First-principles data

PdPtRb4C4 in P-3m1, -1.5% biaxial strain in the (0001) plane by DFT (PBEsol) => average volume per atom 25.0 Å³/atom
CdPbSe2 in Pmn21 by DFT-LDA => calculated minimum vertical band gap 0.911 eV
TaBiCa2O6 in I4/m, at 5 GPa by DFT (PBE) => lattice parameter a 5.748 Å, unit cell dimension c 8.416 Å, density 6.760 g/cm^3, average nearest-neighbour interatomic distance 2.108 Å, shortest bond length from O to its first coordination sphere 1.967 Å, d_max from O to its first coordination shell 1.993 Å
γ-Ge3N4 in Fd-3m by optB88-vdW => calculated band gap 1.69 eV
AlGaNP in P3m1, -2% biaxial strain in the (0001) plane by DFT (PBEsol) => strain energy Es 10.17 meV atom⁻¹, average in-plane stress (tensile positive) -5.525 GPa
AsAlO3 in R3m, at 6 GPa by GW (G0W0@PBE) => calculated band gap 5.31 eV
Sc2O3 in R-3 by DFT (PBEsol) => lowest zone-center optical phonon frequency (negative if imaginary) 191.9 cm⁻¹, ε∞ (isotropic average) 4.587, directionally averaged long-wavelength refractive index 2.142, signed birefringence (nε − nω) -0.144; vs measured: Sc2O3 (Ia-3): electronic permittivity 3.96 (square of refractive index); Sc2O3 (cubic, Ia-3): refractive index 1.9943 (at 589 nm)
Cd5SeTe4 in R3m, +1.6% biaxial strain in the (0001) plane by DFT (PBE) => strain energy Es 3.657 meV atom⁻¹, average in-plane stress (tensile positive) 1.024 GPa
PbSO4 in Pmn21 by PW91 => electron effective mass 0.79 m0
TaAs in I41md, -3% biaxial strain in the (110) plane by r2SCAN meta-GGA => strain energy Es 45.62 meV atom⁻¹, average in-plane stress (tensile positive) -14.87 GPa
Co3TaZr2 in Cm by EAM (force field) (remark: doubtful: it relaxed to a cell whose proportions differ from the given one's by over 8%) => lowest zone-center optical phonon frequency (negative if imaginary) 45.48 cm⁻¹
NaCl-type CsCl, at 2 GPa by MS2 => average volume per atom 38.6 Å³/atom; vs measured: CsCl (Fm-3m) at ambient pressure: volume 43.24 Å³/atom (diffraction)
ordered CdSe0.25Te0.75 in Cm, +2.4% biaxial strain in the (100) plane, other dimensions held by PW91 => electron effective mass 0.04 m0
AlB3N4 in Imm2 by PBE0@PBE => calculated minimum vertical band gap 5.031 eV
AlCuAg in I4mm by PET-OMat-S (machine-learned potential) => average volume per atom 14.7 Å³/atom
SnSi3 in P-4m2 by GW (G0W0@LDA) => calculated minimum vertical band gap 0.869 eV
ordered Sc0.5Ga0.5N in R-3m by PET-OMAD-S+D3(BJ) (machine-learned potential) => average volume per atom 10.1 Å³/atom
ordered WS1.5Se0.5 in P3m1 by HSE06@PBE => calculated band gap 1.28 eV
ordered K0.8Li0.2F in R-3m by SevenNet-0 (machine-learned potential) => elastic modulus C11 24.24 GPa, elastic modulus C12 45.97 GPa, elastic modulus C13 22.15 GPa, elastic modulus C33 60.02 GPa, elastic modulus C44 18.03 GPa
ScAg4 in I4/m, at 6 GPa by PET-OMat-S (machine-learned potential) => average volume per atom 17.2 Å³/atom; vs measured: ScAg4 (I4/m) at ambient pressure: volume 17.58 Å³/atom (diffraction)
Mn3Cr5Nb2Zr2 in P63/mmc by DFT (PBE) => maximum local spin moment 1.190 Bohr magnetons
Cd2ZrSiO6 in Fm-3m by MACE-MPA-0 (machine-learned potential) (remark: without LO-TO splitting) => highest Γ-point phonon frequency 853 cm⁻¹
InCu2ScO4 in P2/m, -1% biaxial strain in the (001) plane by revPBE => average volume per atom 13.9 Å³/atom
HgYCsSe3 in Cmcm, +1% biaxial strain in the (001) plane by PET-OMat-S (machine-learned potential) => average volume per atom 33.4 Å³/atom; vs measured: unstrained HgYCsSe3 (Cmcm): volume 30.65 Å³/atom (153 K, diffraction)